First-principles data

compound & symmetry & case & theory & remark & result & expt. \\
\hline
rhombohedral WB2 & #166 & - & revPBE & - & density of states within about 0.2 eV of the Fermi level 0.297 states/eV per atom & - \\
tetragonal Au3Ag3Sn2 & #99 & pressurized to 10 GPa & DFT-PBEsol & - & density of states within about 0.2 eV of the Fermi level 0.270 states/eV per atom & - \\
NbS2 & - & nanosheet, lattice parameters set to NbSe2 values & AM05 & - & density of states within about 0.2 eV of the Fermi level 0.984 states/eV per atom & - \\
FeCoPd2 & F-43m & - & DFT-r2SCAN & - & density of states within about 0.2 eV of the Fermi level 0.937 states/eV per atom; mean Fermi velocity 3.034 10⁵ m/s; spin polarisation near the Fermi level -73.75 %; largest spin moment on one atom 3.297 μB & - \\
hexagonal MoVS2Se2 & #187 & - & PBE+D3(BJ) & - & density of states within about 0.2 eV of the Fermi level 0.426 states/eV per atom; spin polarisation near the Fermi level -44.59 %; largest spin moment on one atom 0.631 μB & - \\
CrTiPSb & P3m1 & at 2 GPa & DFT-PBEsol & - & density of states within about 0.2 eV of the Fermi level 0.728 states/eV per atom; mean Fermi velocity 2.511 10⁵ m/s; spin polarisation near the Fermi level 34.20 %; largest spin moment on one atom 2.191 μB & - \\
SnGeSe4 & P2/m & -1% uniaxial strain along [001] & DFT (LDA) & doubtful & density of states within about 0.2 eV of the Fermi level 0.154 states/eV per atom & - \\
monoclinic MnFe4Pt2Pd3 & #6 & - & DFT-r2SCAN & - & density of states within about 0.2 eV of the Fermi level 0.601 states/eV per atom; spin polarisation near the Fermi level -57.52 %; largest spin moment on one atom 3.995 μB & - \\
TiTa2Nb2Ru5 & P4/mmm & - & DFT-r2SCAN & - & density of states within about 0.2 eV of the Fermi level 0.816 states/eV per atom & - \\
monoclinic TiMoGe2Si2 & #5 & +2.4% equibiaxial strain in (100), other strain components zero & DFT-PBEsol & - & density of states within about 0.2 eV of the Fermi level 0.461 states/eV per atom; energy relative to the unstrained cell 18.46 meV/atom; mean in-plane stress, positive in tension 8.443 GPa & - \\
ZrFeH2 & Cmmm & - & DFT-PBEsol & - & density of states within about 0.2 eV of the Fermi level 0.621 states/eV per atom; spin polarisation near the Fermi level -14.01 % & - \\
AlB2-type TaB2 & - & - & DFT-PBEsol & - & density of states within about 0.2 eV of the Fermi level 0.324 states/eV per atom; mean Fermi velocity 8.889 10⁵ m/s; shear modulus (Hill average) 214.8 GPa; Young's modulus (Hill average) 526.2 GPa; elastic constant C11 625.7 GPa; elastic constant C12 148.4 GPa & shear modulus 228 GPa (powder), Young's modulus 551 GPa (powder) \\
orthorhombic WRuO4 & #65 & - & DFT-PBEsol & - & density of states within about 0.2 eV of the Fermi level 0.467 states/eV per atom & - \\
orthorhombic Ir3Cd3AlAs & #25 & - & DFT-PBE & - & density of states within about 0.2 eV of the Fermi level 0.522 states/eV per atom & - \\
monoclinic MoReC2S2 & #10 & - & DFT-PBE & - & density of states within about 0.2 eV of the Fermi level 0.393 states/eV per atom & - \\
trigonal ScVI6 & #162 & - & vdW-DF-cx & - & density of states within about 0.2 eV of the Fermi level 0.761 states/eV per atom; spin polarisation near the Fermi level 99.61 %; largest spin moment on one atom 1.978 μB & - \\